DFT results

1. (20-23)-oriented Hf₂SnN MAX phase surface: r²SCAN surface energy γ 1.38 J/m^2
2. Hg3CdTe4 (P-43m), element: Hg, temperature: 700, vacancies: 2: PET-MAD, by classical dynamics (remark: an upper limit) log₁₀ D*(Hg) (value or upper bound, 700 K, 2% Hg vacancies, uMLIP MD) -8.26 cm²/s
3. triclinic Ag₁₆Cu₈TcP₇Se₃₂ (No. 1): r²SCAN shear modulus 14 GPa, tensile modulus 39 GPa
4. (012)-oriented orthorhombic Zn₅Al₇ surface (No. 25): r²SCAN surface energy γ 0.91 J/m^2
5. Mn2Pd3 (C2/m): r²SCAN magnetic moment 0.00 Bohr magnetons per atom
6. trigonal Sc₉Mg₃O₂ (No. 164): r²SCAN (remark: the magnetic order is undecided) magnetic moment 0.04 Bohr magnetons per atom
7. rhombohedral HgIn₄P₄S (No. 160): r2SCAN, for its lowest face E_surf 0.62 J/m^2, surface IP 5.55 eV
8. (121)-oriented tetragonal Cu₃Au₂ surface (No. 83): r²SCAN meta-GGA (r2SCAN) adsorption energy for *F -0.378 eV
9. monoclinic In₂SiS₄ (No. 12): r²SCAN magnetic moment 0.00 Bohr magnetons per atom
10. monoclinic BaSc₂F₈ (No. 5): r2SCAN+rVV10 cell volume per atom 14.5 A^3/atom
11. orthorhombic MoI₂ (No. 64): r2SCAN+rVV10 bulk elastic modulus 15 GPa
12. triclinic AgZn₁₆Sn₁₅As₂₄N₈ (No. 1): r²SCAN bulk elastic modulus 74 GPa
13. tetragonal FeCuAl (No. 129): r²SCAN ΔEf -0.20 eV atom⁻¹
14. (110)-oriented orthorhombic Sc₃CoC₄ surface (No. 71): r2SCAN+rVV10 surface energy γ 2.14 J/m^2
15. Mg4Ti5SnO16 (Cm), (010) surface: r²SCAN surface energy γ 1.39 J/m^2
16. rhombohedral ZnAlAsSe (No. 160), Ge_As center: the study of a defect (r2SCAN, against HSE06's band edges, with one trapped carrier's self-interaction removed) mid-gap defect formation energy in the most favourable chemical-potential limit 0.69 eV
17. RbTaWO6 (Imma): r2SCAN+rVV10 cell volume per atom 15.3 A^3/atom
18. monoclinic MgAl₆O₁₀ (No. 8), Feᵢ center: r²SCAN (remark: may include the filling of a band) binding energy Eb of one inserted Fe atom -5.49 eV
19. hexagonal Nb₃AsSe₃ (No. 176): r²SCAN magnetic moment 0.00 Bohr magnetons per atom
20. CsK2CrO4 (I-42m): r2SCAN+U ΔEf -1.97 eV atom⁻¹
21. monoclinic Ca₂CoWO₆ (No. 14): r2SCAN+U bulk elastic modulus 155 GPa
22. hexagonal Ba₂La₃Si₃O₁₂F (No. 176): r²SCAN crystal density 5.18 g/cc, energy relative to competing phases -4 meV per atom, atomization energy per atom 6.63 eV atom⁻¹
23. monoclinic GdB₂O₄F (No. 14): r2SCAN+U, at the ground state's structure estimated energy of the trivalent cerium 5d state below the bottom of the conduction band 0.82 eV
24. hexagonal ZrMn₂ (No. 194): r²SCAN maximum local moment m_max 3.40 Bohr magnetons, saturation magnetisation μ_0M_s 0.00 T, absolute value of the spin polarization at EF 0.00 %, energy gain of the FM state over the most stable alternative spin configuration -150 meV per magnetic atom
25. TlAgTe2 (P4/nmm), (103) surface: r²SCAN WF 4.91 eV
26. MgZn4Te5 (I-4): QSGW with the vertex bandgap Eg (QSGW + vertex) 3.00 eV, minimum vertical gap Eg,dir at the vertex-corrected QSGW level 3.00 eV
27. tetragonal Sr₁₀MnRu₄O₂₀ (No. 139): r²SCAN computed band-gap energy 0.00 eV
28. Ba2GaSe4 (P21/c): r2SCAN+rVV10 computed band-gap energy 1.29 eV [expt.: band gap 1.63 eV (UV/vis/NIR diffuse reflectance)]
29. Cu2CdGeTe4 (Pmn21): r2SCAN+rVV10 cell volume per atom 28.2 A^3/atom
30. orthorhombic SrZn₂O₃ (No. 71): DD-r2SCANH with spin-orbit coupling minimum direct energy gap less the fundamental gap with the dielectric-dependent hybrid DD-r²SCANH 0.67 eV
31. monoclinic Ca₂PtN₂ (No. 12): HSE06 computed band-gap energy 1.68 eV
32. rhombohedral AgGeAsSe (No. 160): r²SCAN cell volume per atom 24.8 A^3/atom